DFT results

When NaLu(IO$_{3}$)$_{4}$ in No. 1 is calculated with GGA-PBE, the cell volume per atom is 17 Å3/atom.
When FePS$_{3}$ (iron phosphorus trisulfide) in No. 2 is calculated with r2SCAN+rVV10, the cell volume per atom is 19 Å3/atom. In the lab, FePS3 (C2/m) shows a volume of 19.57 Å³/atom (diffraction).
When Pb$_{2}$YOsO$_{6}$ in No. 12 is calculated with r²SCAN, the cell volume per atom is 14 Å3/atom.
When Cs2Hg6Te7 in P42nm is calculated with r2SCAN+rVV10, the cell volume per atom is 38 Å3/atom.